Simulation summary

Task: estimate the ensemble Monte Carlo (on r2SCAN's valleys corrected by HSE06) result for YAlSe3 (space group Pm).
Answer: μ_e along the field (Monte Carlo) 86 cm2/V·s, electron ⟨E⟩ at 100 kV/cm 0.067 eV, transient electron drift velocity averaged over the initial 50 nm at 100 kV/cm 0.723 10⁷ cm/s and drift velocity of electrons in an electric field of 100 kV/cm 0.75 10⁷ cm/s

Task: estimate the HSE06 hybrid DFT result for clausthalite (lead monoselenide).
Answer: calculated VBM–CBM gap 0.77 eV
In experiments on it, the band gap is 0.26 eV (295 K, optical absorption edge).

Task: estimate the r2SCAN meta-GGA result for Tl3Ca4O9 (space group C2/m).
Answer: volume 13.9 A^3/atom

Q: What does r2SCAN+DMFT at 600 K with a fixed double counting give for NbV2S (space group Cmcm) (remark: with mostly assumed scattering)?
A: The κ_e(600 K) from paramagnetic DMFT is 30.8 W/m-K.

Q: What does r2SCAN meta-GGA give for Tb2MgGe3 (space group Pnma)?
A: The modulus of elasticity in shear is 46 GPa and the modulus of elasticity is 113 GPa.

Task: estimate the r2SCAN meta-GGA result for the (1 0 1) surface of CaMg4Ir (space group Pmma).
Answer: E_surf 0.75 J/m^2

Task: estimate the strained cells' stresses (r2SCAN+rVV10) result for BiAs2S4 (space group P1).
Answer: AMSET input longitudinal modulus 40 GPa

Task: estimate the DD-r2SCANH with spin-orbit coupling result for NbSbO5 (space group Cc).
Answer: DD-r2SCANH minimum direct gap minus fundamental gap 0.29 eV

Q: What does Boltzmann equation in the hybrid HSE06 give for In2AlSb3 (space group I-4m2)?
A: The proportion of lattice thermal conductivity due to interband phonon tunnelling at room temperature (Boltzmann transport, HSE06) is 0.46 %, the κ_L anisotropy (max/min) at room temperature from the HSE06 phonon BTE is 1.62, the smallest eigenvalue of κ_lat (HSE06, phonon BTE, T = 300 K) is 9.57 W/m-K, the mean relative phonon linewidth at room temperature (BTE, HSE06) is 0.68 % and the HSE06 lattice thermal conductivity κ_lat at room temperature, averaged over x, y and z is 13.5 W/m-K.

Task: estimate the Boltzmann equation in the hybrid HSE06, with Be's mass set to 112.4 result for BeCdGe2P4 (space group I-4) (temperature: 300, mass of: Be, mass: 112.4).
Answer: off-diagonal share of the phonon thermal conductivity at room temperature in an HSE06 BTE calculation with the mass of one atomic species changed 0.28 %, relative contribution of four-phonon processes to the scattering of heat-carrying modes at room temperature, from the HSE06 Boltzmann transport equation with the atomic mass of one element modified 7.2 %, Λ_50% of κ_L accumulation (300 K, BTE, HSE06, one element's mass changed) 279.0 nm, lattice thermal conductivity along the a axis at room temperature from the Boltzmann transport equation using HSE06, with the mass of one element altered 21.35 W/m-K, BTE-calculated LTC along the b axis at room temperature using the HSE06 hybrid functional with one element assigned a different mass 21.35 W/m-K and HSE06 phonon thermal conductivity in the c direction at room temperature from the Boltzmann transport equation with the mass of one atomic species changed 19.97 W/m-K

Task: estimate the r2SCAN meta-GGA result for SnMoO4 (space group I41md).
Answer: net magnetization 0.33 μB/atom

Q: What does Boltzmann equation in r2SCAN give for Zn2GeSe4 (space group I-42m)?
A: The fractional contribution of intermode tunnelling to κ_ph at room temperature from the phonon Boltzmann equation in r2SCAN is 1.14 %, the anisotropy factor κ_lat(max)/κ_lat(min) at room temperature from the BTE with the r2SCAN meta-GGA is 1.63, the κ_lat along the lowest-conductivity axis (T = 300 K, BTE, r²SCAN) is 5.64 W/m-K, the average relative linewidth ⟨Γ/ω⟩ at room temperature from the r2SCAN phonon Boltzmann equation is 0.95 % and the directionally averaged lattice contribution to the thermal conductivity at room temperature (DFT, r2SCAN) is 6.83 W/m-K.

Task: estimate the r2SCAN meta-GGA result for Zr4ZnGa3 (space group Imm2).
Answer: calculated VBM–CBM gap 0.00 eV

Q: What does r2SCAN+rVV10, with independent particles give for GdPdSi3 (space group I4mm)?
A: The film extinction coefficient at 193 nm is 2.15 and the thin-film refractive index (n) at λ = 193 nm is 1.49.

Task: estimate the r2SCAN+DMFT at 600 K with a fixed double counting, paramagnetic, with an assumed rate for phonons result for LuMn6AlGe5 (space group P-6m2) (double counting: fixed, bands: r2scan, kelvin: 600).
Answer: electrical resistivity at 600 K from dynamical mean-field theory 192 micro-ohm cm and DMFT thermopower in the paramagnetic state at 600 K -3 uV/K

Task: estimate the r2SCAN meta-GGA result for K3Pd2O4 (space group Cmcm).
Answer: bulk modulus B 43 GPa

Task: estimate the r2SCAN meta-GGA result for cristobalite-type boron arsenate (space group I-4).
Answer: modulus of elasticity in shear 47.1 GPa and modulus of elasticity 111 GPa

Q: What does HSE06 hybrid DFT give for Pb2PtO6 (space group Pnnm) (temperature: 300)?
A: The highest principal lattice thermal conductivity at room temperature from the Peierls–Boltzmann equation with the HSE06 hybrid functional is 21.41 W/m-K, the κ_L,avg (300 K, isotopically pure, BTE, HSE06) is 14.66 W/m-K, the four-phonon scattering fraction for heat-carrying phonons at room temperature (BTE, HSE06) is 5.0 %, the Λ_50 at room temperature (phonon BTE, HSE06) is 117.3 nm, the κ_L along a at room temperature (HSE06, BTE) is 8.80 W/m-K and the HSE06-BTE κ_l ∥ b at room temperature is 21.41 W/m-K.

Q: What does HSE06, on the structure from r2SCANh, of the electrons alone, at long wavelengths give for Al2SnO5 (space group Cmcm)?
A: The index of refraction calculated with HSE06 is 1.774 and the birefringence Δn calculated with HSE06 is 0.086.

Task: estimate the r2SCAN meta-GGA result for Mg2Ir6B (space group Fm-3m).
Answer: intermediate-to-maximum principal plasma frequency ratio 1, solar absorptivity of a planar surface 33 %, visible light transmittance of a film 10 nm thick 21 %, localized surface plasmon resonance quality factor −ε_1/ε_2 at 633 nm 0.33, reflectivity at 633 nm 64 % and polarised reflectance contrast ΔR at 633 nm 0 points

Task: estimate the r2SCAN meta-GGA result for Ti8C3N4 (space group R-3m).
Answer: intermediate-to-maximum principal plasma frequency ratio 0.95, solar absorptivity of a planar surface 46 %, visible light transmittance of a film 10 nm thick 33 %, localized surface plasmon resonance quality factor −ε_1/ε_2 at 633 nm 0.13, reflectivity at 633 nm 53 % and polarised reflectance contrast ΔR at 633 nm 0 points

Q: What does r2SCAN meta-GGA give for neodymium aluminium borate (NdAl3(BO3)4) (space group R32)?
A: The volume is 9.2 A^3/atom.

Task: estimate the HSE06 hybrid DFT result for AlCl3 (space group C2/m).
Answer: calculated VBM–CBM gap 6.58 eV

Q: What does QSGW give for gallium monosulfide (GaS) (space group R-3m)?
A: The calculated VBM–CBM gap is 3.12 eV.
As measured, GaS (3-layer polytype, R-3m) has a band gap of 2.55 eV (film, room-temperature photoluminescence).

Task: estimate the r2SCAN meta-GGA result for Li3ScO3 (space group R-3).
Answer: crystal density 2.83 g/cm³, energy relative to competing phases 46 meV/atom and cohesive energy E_c 5.13 eV atom⁻¹

Q: What does r2SCAN+rVV10 give for the (1 0 4) surface of CaBe2Ge2-type GdIr2Si2?
A: The E_surf is 2.13 J/m^2.

Q: What does r2SCAN+rVV10 give for the (1 1 1) surface of Er2GaS (space group Cmcm)?
A: The E_surf is 1.14 J/m^2.

Q: What does DFT (HSE06) give for AlVO3 (space group R-3) (start: HSE06)?
A: The HSE06 band gap before the G0W0 quasiparticle correction is 2.48 eV.

Task: estimate the HSE06 hybrid DFT result for MgZnS2 (space group P-4m2).
Answer: κ_L along a at room temperature (HSE06, BTE) 18.71 W/m-K, HSE06-BTE κ_l ∥ b at room temperature 18.71 W/m-K, lattice part of the thermal conductivity parallel to c at room temperature (Boltzmann transport theory, HSE06 hybrid DFT) 14.93 W/m-K, Λ_50 at room temperature (phonon BTE, HSE06) 90.8 nm, κ_L,avg (300 K, isotopically pure, BTE, HSE06) 18.40 W/m-K and four-phonon scattering fraction for heat-carrying phonons at room temperature (BTE, HSE06) 9.0 %

Q: What does r2SCAN meta-GGA give for Ti2CN (space group R-3m)?
A: The spin polarization of the current (negative for minority spin) is 0.00 %, the smallest principal plasma frequency is 6.10 eV, the maximum directional plasma frequency ω_p,max is 6.25 eV, the resistivity–mean free path product is 8.8 10⁻¹⁶ Ω m², the resistivity times electron mean free path along the axis where the product is smallest is 8.7 10⁻¹⁶ Ω m² and the highest ρλ among the transport axes is 8.9 10⁻¹⁶ Ω m².

Task: estimate the HSE06+D3 result for tetragonal bismuth(III) oxybromide.
Answer: calculated E_g (direct) 3.30 eV, calculated band gap including spin-orbit coupling 2.67 eV, crystal density 8.45 g/cm³ and energy relative to competing phases -94 meV/atom
When BiOBr (P4/nmm) is measured, the smallest direct gap is 3.0 eV (293 K, optical absorption), the band gap is 2.75 eV (indirect) and the density is 8.08 g/cm³ (288 K).

Task: estimate the AMSET without the carriers' screening of phonons (r2SCAN's bands fitted to HSE06's, with spin-orbit coupling) result for PbLa2Te4 (space group I-42d).
Answer: n-type carrier mobility at room temperature computed with AMSET 28 cm2/V·s, AMSET-calculated power factor (PF) at room temperature, maximised over electron concentration 3.8 μW/(cm K²), Seebeck coefficient calculated with AMSET at room temperature and an electron concentration of 10¹⁹ cm⁻³ -258 uV/K, peak dimensionless figure of merit for electron carriers at room temperature with an assumed phonon thermal conductivity κ_ph 0.11, electron drift mobility along the second-best axis at room temperature from AMSET 14 cm2/V·s and Fröhlich scattering rate for electrons in the pristine material at room temperature 128.9 per ps